Simulation summary

nickel monosilicide, slab cut parallel to the (010) plane, ~10 Å thick, outermost Ni replaced by Pt / DFT (PBEsol) / DOS near E_F (about ±0.2 eV) 0.286 states/eV per atom
orthorhombic ditantalum pentoxide (Cmmm, orthorhombic), N_{O} (site 2 of 3), with 20% nitrogen / PBE0 (remark: doubtful: the moment doesn't fit the electron count, so bands are partly filled on this k-mesh) / computed widest gap in the density of states around E_F 0.744 eV / computed E_LUMO − E_HOMO 0.000 eV / net μ_spin per cell 0.556 μB / largest on-site spin moment 0.372 μB [expt.: Ta2O5 (phase not stated): band gap 4.0 eV (n-type)]
orthorhombic ordered Ge0.375Si0.625 (Cmm2, orthorhombic) / GFN1-xTB (tight binding) / computed widest gap in the density of states around E_F 0.230 eV / computed E_LUMO − E_HOMO 0.230 eV
4H diamond (carbon) (P63/mmc, hexagonal), (0001) face, slab thickness 12.4 Å, H-passivated / PBEsol+D3(BJ) (remark: doubtful) / computed E_g (direct) 4.239 eV [expt.: bulk C (diamond, Fd-3m): smallest direct gap 7.3 eV]
hexagonal NbSiC2 (P63mc, hexagonal), N_{C} (next to 3 Nb and 1 Si), 1 in every 16 substituted / DFT (PBE) (remark: doubtful: it includes the strain energy of another functional's geometry) / substitution energy -1.77 eV
monoclinic Mg2Hg2ZnTe5 (Cm, monoclinic), (010) face, slab thickness = 4.5 Å / DFT (PBEsol) / computed E_g (direct) 1.932 eV
tetragonal RuCoGaAl (P4mm, tetragonal) / DFT (PBE) / stiffness matrix element C13 140.1 GPa / stiffness matrix element C33 301.1 GPa / stiffness matrix element C44 114.7 GPa / VRH Poisson's ratio 0.276 / polycrystalline P-wave velocity 6.213 km/s / transverse acoustic velocity v_T in polycrystalline form 3.456 km/s
tetragonal CoNi2S4 (I41/amd, tetragonal) / DFT (PBEsol) / lattice constant a 6.534 Å / c 9.240 Å
Mo3AlC2 (P63/mmc) / DFT (PBEsol) / stiffness matrix element C33 376.4 GPa / stiffness matrix element C44 121.2 GPa / VRH Poisson's ratio 0.287
tetragonal AgAl3 (P4/mmm, tetragonal), (001) biaxial strain, ε_∥ = -1% / RPBE+D3 / DOS near E_F (about ±0.4 eV) 0.345 states/eV per atom
trigonal Pt2CuAl6 (P-3m1, trigonal) / DFT (PBE) / DOS near E_F (about ±0.2 eV) 0.344 states/eV per atom
orthorhombic TaNbO5 (Immm, orthorhombic), Va_{O}⁰ (site 1 of 5), 42-atom cell, chemical potentials of the pure elements / DFT (PBE) / formation energy E_f 4.89 eV
A15 trichromium silicide, As_{Si}, 1 in every 8 substituted / r2SCAN+rVV10 / DOS near E_F (about ±0.4 eV) 0.657 states/eV per atom
AlB2-type TiB2 (P6/mmm) / DFT (PBE) / DOS near E_F (about ±0.2 eV) 0.126 states/eV per atom
LaPO4 (I41/amd) / hybrid DFT (HSE06) / computed band gap 7.46 eV [expt.: LaPO4 (P21/c): optical gap 8.0 eV (host exciton creation energy near 10 K)]
rhombohedral ordered In0.5Ga0.5Te (R-3m, rhombohedral), Cd_{In}, 1 in every 7 substituted / optB88-vdW (remark: doubtful: it includes the strain energy of another functional's geometry) / substitution energy -0.01 eV
monoclinic ordered Mg0.5Zn0.5O (Cm, monoclinic), Y_{Mg} (site 1 of 2), 1 in every 9 substituted / DFT (r2SCAN) / lattice constant a 5.706 Å / unit-cell parameter b 9.873 Å / c 5.211 Å / mean distance between the dopant and its 4 nearest neighbours 2.141 Å / volume change per atom 3.493 %
monoclinic ZrHfBr4Cl2 (C2/m, monoclinic) / DFT (LDA) / computed band gap 0.00 eV
monoclinic W2MoCrN4 (Cm, monoclinic), (010) face, slab thickness = 4.2 Å / DFT (PBE) / DOS near E_F (about ±0.2 eV) 0.616 states/eV per atom / spin polarisation of the electronic states near the Fermi level 24.78 % / largest on-site spin moment 1.101 μB
1T-TiSe2 (P-3m1), As substituting for Se, 1 in 18 / r2SCAN+D3(BJ) / substitution energy 1.65 eV
Au3AgIn (P3m1) / PET-OMAD-S (machine-learned potential) / stiffness matrix element C11 121.9 GPa / stiffness matrix element C12 120.5 GPa / stiffness matrix element C13 85.95 GPa / stiffness matrix element C33 159.9 GPa / stiffness matrix element C44 10.52 GPa
rhombohedral ordered Sc0.5In0.5N (R-3m, rhombohedral) / DFT (PBEsol) / electron effective mass m* 0.70 m₀
rhombohedral InSbSe3 (R3m, rhombohedral), atomically thin sheet, 2-layer / hybrid DFT (HSE06) / computed E_g (direct) 1.121 eV [expt.: bulk InSbSe3 (Pnma): band gap 0.92 eV (optical measurement)]
CdZn5Te6 (P1) / PBE0@PBE / computed widest gap in the density of states around E_F 2.568 eV / computed E_LUMO − E_HOMO 2.568 eV
triclinic CdSnSiGeO7 (P1, triclinic) / DFT (PBE) / electron effective mass m* 0.29 m₀
PbSnSe2 (P4/nmm), (100) surface, 8.7 Å film / DFT (LDA) / conduction band minimum below the vacuum level 4.00 eV
tetragonal BaSrTiSnO6 (I-4, tetragonal) / DFT (PBE) / largest normal-mode wavenumber at the simulation cell's Brillouin-zone center 737.0 cm^-1
trigonal TaMo3S5Se3 (P3m1, trigonal) / DFT (LDA) (remark: doubtful: it includes the strain energy of another functional's geometry) / formation enthalpy -0.97 eV/atom
TiVC2 (P4/mmm), (110) surface, 6.3 Å film / DFT (PBEsol) / average nearest-neighbor distance 2.048 Å / slab thickness between the outermost nuclei 4.287 Å / closest atom–atom distance 1.942 Å
trigonal ordered In0.5Ga0.5P (P3m1, trigonal), (11-20) face, slab thickness = 4.0 Å / hybrid DFT (HSE06) / conduction band minimum below the vacuum level 3.46 eV
SnPtS2Se2 (C2/m) / rev-vdW-DF2 / V/N 22.4 Å^3/atom
tetragonal CdAl2Te4 (I41/amd, tetragonal), Ag_{Cd}, 1 in every 4 substituted / PW91 (remark: doubtful: it includes the strain energy of another functional's geometry) / substitution energy 0.92 eV